Computed values

[HSEsol] Tl3CuNb2Se12 (P21/c): volume = 26.3 Å³/atom [expt.: volume 26.09 Å³/atom (175 K, diffraction)]
[hybrid DFT (HSE06)] zinc-blende SiC: highest phonon at Γ with LO-TO splitting = 995 cm⁻¹, LO phonon at Γ = 995 cm⁻¹ [expt.: zone-centre LO phonon 970 cm⁻¹ (β)]
[HSE06+D3] 3R-LaCuO2: calculated least direct gap = 3.97 eV
[r²SCAN+D4] monoclinic GaTe (C2/m): formation energy = -0.42 eV/atom [expt.: formation enthalpy -78 kJ/mol (298 K, calorimetry)]
[r²SCAN0] MgAl2O4 spinel (Fd-3m): Debye temperature = 878 K [expt.: Debye temperature 863 K (298 K, from elastic constants)]
[r²SCANh] Y3Fe5O12 (Ia-3d): volume = 11.8 Å³/atom [expt.: volume 11.84 Å³/atom (diffraction)]
[DFT-PBE] romarchite (SnO): formation energy = -1.26 eV/atom [expt.: formation enthalpy -286 kJ/mol (tetragonal)]
[vdW-DF-cx] hexagonal MnAs: formation energy = -0.24 eV/atom [expt.: formation enthalpy -56.91 kJ/mol (powder)]
[r²SCAN with spin-orbit coupling, by independent particles and with the shift to HSE06's gap, at 589 nm] bixbyite In2O3 (Ia-3), using the r²SCAN-relaxed structure: refractive index = 2.05, birefringence = 0.000 [expt.: refractive index 2.1]
[BLYP] Zr2Co (I4/mcm): volume = 19.2 Å³/atom [expt.: volume 18.62 Å³/atom (diffraction)]
[revPBE+D3] Bi7O5F11 (C2): volume = 15.2 Å³/atom [expt.: volume 14.85 Å³/atom (293 K, diffraction)]
[BEEF-vdW] Nd3Te4 (I-43d) (remark: 4f moments left out): magnetic moment = 0.00 μB/atom
[RPBE] huntite-type YAl3(BO3)4: formation energy = -2.64 eV/atom
[LAK] CrOCl (Pmmn): magnetic moment = 1.00 μB/atom
[PBE0] NaCeP2Se6 (P21/c): volume = 26.5 Å³/atom [expt.: volume 25.52 Å³/atom (293 K, diffraction)]
[r²SCAN0] Y3Ga5O12 (Ia-3d) (remark: of the electrons alone, at long wavelengths): refractive index = 1.87, birefringence = 0.000 [expt.: refractive index 1.93 (single crystal, at 633 nm)]
[PBE0] rock-salt NaBr, structure from r2SCAN with the rVV10 vdW correction: calculated least direct gap = 6.19 eV [expt.: band gap 7.1 eV]
[G0W0 from r²SCAN] rock-salt PbSe (Fm-3m), structure from r2SCAN with the rVV10 vdW correction: calculated least direct gap = 0.89 eV [expt.: smallest direct gap 0.29 eV (rocksalt, 300 K)]
[revPBE+D3] SrGa2O4 (P21/c): lattice constant a = 8.377 Å, lattice constant b = 9.050 Å, lattice constant c = 10.792 Å, cell angle β = 94.03 degrees
[RPBE] triclinic Ag2Mo2O7 (remark: it relaxed far from the starting structure; of the electrons alone, at long wavelengths): refractive index = 1.69, birefringence = 0.332
[revTPSS] rutile-type MnF2 (remark: without LO-TO splitting): highest zone-center phonon = 451 cm-1 [expt.: highest zone-centre phonon 476 cm⁻¹ (rutile, single crystal, 298 K, B2g, highest Raman-active mode; infrared modes not listed, Raman scattering)]
[B3LYP] 1:2 ordered perovskite Ba3MgNb2O9: electronic permittivity = 4.21
[PBE0] LiBaB9O15 (R-3c), using the r²SCAN-relaxed structure: calculated least direct gap = 8.20 eV
[LAK] CsCl-type TmZn: isotropic shear modulus = 42.9 GPa, isotropic Young's modulus = 107 GPa, isotropic Poisson's ratio = 0.243, elastic constant C11 = 106 GPa, elastic constant C12 = 50.7 GPa, elastic constant C13 = 50.7 GPa [expt.: shear modulus 38.1 GPa (single crystal, 300 K, Hill average of measured single-crystal elastic constants), Young's modulus 97 GPa (single crystal, 300 K, Hill average of measured single-crystal elastic constants), Poisson's ratio 0.27 (single crystal, 300 K, Hill average of measured single-crystal elastic constants), C11 103.03 GPa (300 K), C12 55.23 GPa (300 K)]